Calculated properties

rock-salt TiC, pressure: 4 GPa / GFN1-xTB (tight binding) (remark: without LO-TO splitting) / top optical phonon: 397 cm-1
Al2GeSiO7 (Cm, monoclinic) / MACE-MPA-0 (machine-learned potential) (remark: without LO-TO splitting) / top optical phonon: 1081 cm-1
Cu2AlGaO4 (P-3m1) / MACE-MPA-0 (machine-learned potential) (remark: without LO-TO splitting) / top optical phonon: 724 cm-1
SnTiCa2O6 (Fm-3m, cubic) / LAK (remark: without LO-TO splitting) / top optical phonon: 891 cm-1
Cd4SSeTe2 (C2/m, monoclinic) / SevenNet-0 (machine-learned potential) (remark: without LO-TO splitting) / top optical phonon: 178 cm-1
Be (P63/mmc, hexagonal), (0001)-plane biaxial strain: +1.6% / PET-MAD-S 1.6 (machine-learned potential) (remark: without LO-TO splitting) / top optical phonon: 657 cm-1
ordered PbS0.5Se0.5 (P4/mmm, tetragonal), under uniaxial strain of +3% in the [001] direction / DFT-PBEsol (remark: without LO-TO splitting) / top optical phonon: 92 cm-1
GeBiSbTe4 (I-4m2, tetragonal) / DFT-PBE (remark: without LO-TO splitting) / top optical phonon: 100 cm-1
ordered Si0.5Ge0.5 (Pmma, orthorhombic) / PET-MAD-S 1.6 (machine-learned potential) (remark: without LO-TO splitting) / top optical phonon: 481 cm-1; vs measured: Si0.5Ge0.5 (diamond-type random alloy, Fd-3m): highest zone-centre phonon = 490 cm⁻¹ (film, 300 K, Raman scattering)
HgMg5S3Te3 (P3m1, trigonal) / PET-MAD-S 1.6 (machine-learned potential) (remark: without LO-TO splitting) / top optical phonon: 378 cm-1
SnTiMg2O6 (R3, rhombohedral) / MACE-MPA-0 (machine-learned potential) (remark: without LO-TO splitting) / top optical phonon: 661 cm-1
In5BN6 (P31m, trigonal) / PET-OMat-S+D3(BJ) (machine-learned potential) (remark: without LO-TO splitting) / top optical phonon: 786 cm-1